First-principles data

[r2SCAN+rVV10] VO (Pm-3m), cell parameters taken from NbO: net magnetic moment = 0.16 μB/atom
[PBE0@PBE] Ge2SeTe, sheet: electron affinity = 3.23 eV
[PBEsol] alpha-MoB2: volume = 8.6 Å³/atom; vs lab value: volume 8.27 Å³/atom (diffraction)
[PBE] MoOBr (F-43m) (remark: not the ground state): density = 4.704 g/cm³, mean distance to the nearest neighbour = 2.292 Å, lattice constant a = 10.27 Å, mean distance from the O site to its 3 nearest neighbours = 2.070 Å
[GFN1-xTB (tight binding)] ordered Ga0.2Al0.8P (Imm2), [010] axis strained uniaxially by +1%: volume = 21.7 Å³/atom
[GFN1-xTB (tight binding)] rock salt TiC, (001) biaxial strain, ε = +1.5%: energy relative to the unstrained cell = 6.656 meV/atom, mean in-plane stress, positive in tension = 6.930 GPa
[PBE] TiNbC2 (P4/mmm), at 1.5 GPa (remark: without LO-TO splitting): highest zone-center phonon frequency = 599 cm-1
[PET-OMAD-S (machine-learned potential)] LiPtCd2 (Fm-3m), cell parameters taken from LiPtIn2: lowest optical phonon at the zone centre (negative if imaginary) = 112.5 cm⁻¹
[WC] TaZrTi2O8 (Cmm2) (remark: doubtful): density of states within about 0.4 eV of the Fermi level = 0.344 states/eV per atom, spin polarisation near the Fermi level = 54.72 %
[r²SCAN] CoNi3 (R-3m), (0001) biaxial strain, ε = -1.5%: density of states within about 0.2 eV of the Fermi level = 0.998 states/eV per atom, mean Fermi velocity = 3.629 10⁵ m/s, spin polarisation near the Fermi level = -72.86 %, largest spin moment on one atom = 1.877 μB; vs lab value: unstrained CoNi3 (alloy, Fm-3m): ordered moment 1.9 μB (for Co, neutron diffuse scattering)
[MACE-MPA-0 (machine-learned potential)] Ti2Al3C4 (P63/mmc): formation energy = -0.44 eV/atom
[PBEsol] ScAlS2Se (P2/m): formation energy = -1.18 eV/atom
[r²SCAN] ordered W0.375Mo0.625N (Pm): formation energy = -0.41 eV/atom
[WC] Ti2MoN3 (P-3m1): density of states within about 0.2 eV of the Fermi level = 0.513 states/eV per atom
[PET-OMAD-S (machine-learned potential)] CdZn5O6 (Pmm2), +2.4% equibiaxial strain in (001), other strain components zero: energy relative to the unstrained cell = 11.96 meV/atom, mean in-plane stress, positive in tension = 6.143 GPa
[LDA] CrCoAs (P4/nmm), (001) biaxial strain, ε = +3%: lattice constant a = 3.619 Å, lattice constant c = 5.731 Å, density = 8.225 g/cm³, mean distance to the nearest neighbour = 2.344 Å, shortest distance from As to its first shell of neighbours = 2.340 Å, longest distance from As to its first shell of neighbours = 2.591 Å
[PBEsol] CuPt-ordered GaAlAs2 (R3m): shear modulus (Hill average) = 41.17 GPa, Young's modulus (Hill average) = 103.4 GPa
[PBE+D3(BJ)] Hg2AsBr (P3m1), cell parameters taken from Hg2AsCl: density of states within about 0.2 eV of the Fermi level = 0.141 states/eV per atom
[LAK] ZrSnSe4 (P-4m2): density of states within about 0.2 eV of the Fermi level = 0.111 states/eV per atom
[PBEsol] NaMgF3 (Pnma), +0.75% biaxial strain in the (001) plane: lowest optical phonon at the zone centre (negative if imaginary) = 89.02 cm⁻¹, mean electronic relative permittivity = 1.985, long-wavelength refractive index (mean over directions) = 1.409; vs lab value: unstrained NaMgF3 (orthorhombic perovskite (neighborite), Pnma): refractive index 1.364 (at 589 nm)
[EAM (force field)] Fe6PtPd5 (P4/mmm), [100] axis strained uniaxially by -0.8%: volume = 13.2 Å³/atom
[PBE] ordered Hf0.75Zr0.25SiS (I4mm), (100) biaxial strain, ε = -0.8% (remark: doubtful): energy relative to the unstrained cell = 1.983 meV/atom
[PBE] NaNbO3 (R3c), [0001] axis strained uniaxially by -1.5%: energy relative to the unstrained cell = 1.485 meV/atom, uniaxial stress, positive in tension = -2.378 GPa
[PBEsol] SnGe2O6 (C2), ordered, space group C2, 33% unlike pairs: calculated band gap = 2.54 eV
[r²SCAN] MgAg2 (Immm), -2.25% strain along [001], no Poisson relaxation: lowest optical phonon at the zone centre (negative if imaginary) = 111.4 cm⁻¹
[r²SCAN] NaSb (Fm-3m): formation energy = 0.20 eV/atom; vs lab value: NaSb (P21/c): formation enthalpy -66.2 kJ/mol (at 298 K)
[r²SCAN] MgCdHg3ZnTe6 (P1), [010] axis strained uniaxially by +2.4% (remark: doubtful): calculated band gap = 0.48 eV
[PBE] Nd4Mn2CoGa16 (P4/mmm): formation energy = -0.43 eV/atom
[PBE] CeNi4Sn (Cmmm): formation energy = -0.38 eV/atom
[HSE06@PBE] CsKCdSe2 (P-4m2): calculated smallest direct gap = 2.110 eV
[PBEsol] ordered CdS0.5Te0.5 (P3m1), +4.5% equibiaxial strain in (0001), other strain components zero (remark: without LO-TO splitting): highest zone-center phonon frequency = 237 cm-1
[PBE+rVV10L] ordered Sn0.125Ge0.875 (Cm), P = 0.5 GPa: calculated band gap = 0.00 eV; vs lab value: Sn0.125Ge0.875 (alloy, Fd-3m): band gap 0.49 eV (film, 4 K, photoluminescence peak)